Computed values

At the r2SCAN level, hexagonal YBaGe<sub>4</sub>N<sub>7</sub> in P6<sub>3</sub>mc, #186 shows a modulus of rigidity (G) of 92.3 GPa, a modulus of elasticity of 232 GPa, a Poisson's ratio (μ) of 0.25, a crystal density of 5.80 g/cm3, an inverse volume compressibility of 157 GPa and a universal elastic anisotropy index of 0.01.
At the r2SCAN level, rhombohedral MgGeS<sub>3</sub>O<sub>12</sub> in R3c, #161 shows a modulus of rigidity (G) of 35.8 GPa, a modulus of elasticity of 93.0 GPa, a Poisson's ratio (μ) of 0.30, a crystal density of 2.95 g/cm3, an inverse volume compressibility of 66.1 GPa and a universal elastic anisotropy index of 3.0.
At the r²SCAN+rVV10 level, tetragonal AuLaTe in P4/nmm, #129 shows a modulus of rigidity (G) of 9.9 GPa, a modulus of elasticity of 28.2 GPa, a Poisson's ratio (μ) of 0.43, a crystal density of 8.92 g/cm3, an inverse volume compressibility of 64.2 GPa and a universal elastic anisotropy index of 14.
According to r²SCAN+rVV10, monoclinic VNiSe<sub>4</sub> in Cm, #8 has a modulus of rigidity (G) of 18.3 GPa, a modulus of elasticity of 47.8 GPa, a Poisson's ratio (μ) of 0.31, a crystal density of 5.95 g/cm3, an inverse volume compressibility of 36.9 GPa and a universal elastic anisotropy index of 2.9.
According to r²SCAN+rVV10, hexagonal Zn<sub>2</sub>CuPtBa<sub>4</sub> in P-6m2, #187 has a modulus of rigidity (G) of 4.7 GPa, a modulus of elasticity of 12.8 GPa, a Poisson's ratio (μ) of 0.35, a crystal density of 5.33 g/cm3, an inverse volume compressibility of 12.3 GPa and a universal elastic anisotropy index of 1.7.
At the r2SCAN level, Gd2CBr in P63/mmc shows a modulus of rigidity (G) of 46.1 GPa, a modulus of elasticity of 114 GPa, a Poisson's ratio (μ) of 0.23, a crystal density of 7.82 g/cm3, an inverse volume compressibility of 71.4 GPa and a universal elastic anisotropy index of 0.07.
According to r2SCAN, tetragonal BiIn<sub>2</sub>Au<sub>4</sub>Sb in I4/mmm, #139 has a modulus of rigidity (G) of 11.5 GPa, a modulus of elasticity of 32.9 GPa, a Poisson's ratio (μ) of 0.43, a crystal density of 11.8 g/cm3, an inverse volume compressibility of 76.7 GPa and a universal elastic anisotropy index of 39.
According to r2SCAN, orthorhombic Al<sub>2</sub>CuSi<sub>2</sub>O<sub>7</sub>F<sub>2</sub> in Pnma, #62 has a modulus of rigidity (G) of 85.6 GPa, a modulus of elasticity of 213 GPa, a Poisson's ratio (μ) of 0.24, a crystal density of 3.63 g/cm3, an inverse volume compressibility of 136 GPa and a universal elastic anisotropy index of 0.25.
At the r2SCAN level, orthorhombic InIr<sub>2</sub>Ca<sub>2</sub> in Immm, #71 shows a modulus of rigidity (G) of 39.8 GPa, a modulus of elasticity of 104 GPa, a Poisson's ratio (μ) of 0.31, a crystal density of 8.75 g/cm3, an inverse volume compressibility of 85.7 GPa and a universal elastic anisotropy index of 0.69.
At the r²SCAN+rVV10 level, CaHfBi2 in R-3m shows a modulus of rigidity (G) of 32.9 GPa, a modulus of elasticity of 82.4 GPa, a Poisson's ratio (μ) of 0.25, a crystal density of 9.02 g/cm3, an inverse volume compressibility of 56.0 GPa and a universal elastic anisotropy index of 1.4.
According to r2SCAN, orthorhombic SnCu<sub>3</sub> in Cmcm, #63 has a modulus of rigidity (G) of 46.3 GPa, a modulus of elasticity of 124 GPa, a Poisson's ratio (μ) of 0.33, a crystal density of 9.15 g/cm3, an inverse volume compressibility of 124 GPa and a universal elastic anisotropy index of 0.29. As measured, SnCu3 (Cmcm) has a shear modulus of 46.7 GPa (by the pulse-echo method), a Young's modulus of 123.2 GPa (by the pulse-echo method), a Poisson's ratio of 0.32 (by the pulse-echo method) and a bulk modulus of 113.8 GPa (by the pulse-echo method). As measured, SnCu3 (phase not stated) has a density of 8.9 g/cm³ (298 K).
At the r²SCAN+U level, monoclinic NiEuF<sub>5</sub> in C2/c, #15 shows a modulus of rigidity (G) of 33.8 GPa, a modulus of elasticity of 89.0 GPa, a Poisson's ratio (μ) of 0.31, a crystal density of 4.91 g/cm3, an inverse volume compressibility of 79.6 GPa and a universal elastic anisotropy index of 4.1.
According to r2SCAN, rhombohedral Lu<sub>4</sub>Ba<sub>3</sub>O<sub>9</sub> in R3, #146 has a modulus of rigidity (G) of 57.8 GPa, a modulus of elasticity of 149 GPa, a Poisson's ratio (μ) of 0.29, a crystal density of 8.07 g/cm3, an inverse volume compressibility of 120 GPa and a universal elastic anisotropy index of 0.36.
According to r2SCAN, monoclinic FeSbSe in P2<sub>1</sub>/c, #14 has a modulus of rigidity (G) of 93.7 GPa, a modulus of elasticity of 222 GPa, a Poisson's ratio (μ) of 0.18, a crystal density of 7.90 g/cm3, an inverse volume compressibility of 117 GPa and a universal elastic anisotropy index of 0.24. Measurements on FeSbSe (P21/c) find a density of 7.65 g/cm³ (arsenopyrite type, 298 K, X-ray density).
At the r2SCAN level, trigonal Al<sub>2</sub>CrV<sub>3</sub>C<sub>2</sub> in P3m1, #156 shows a modulus of rigidity (G) of 136 GPa, a modulus of elasticity of 322 GPa, a Poisson's ratio (μ) of 0.19, a crystal density of 5.00 g/cm3, an inverse volume compressibility of 170 GPa and a universal elastic anisotropy index of 0.02.
According to r2SCAN, tetragonal Al<sub>4</sub>Ga<sub>3</sub>PdSr<sub>2</sub> in P-4m2, #115 has a modulus of rigidity (G) of 32.2 GPa, a modulus of elasticity of 83.1 GPa, a Poisson's ratio (μ) of 0.29, a crystal density of 4.80 g/cm3, an inverse volume compressibility of 65.8 GPa and a universal elastic anisotropy index of 0.04.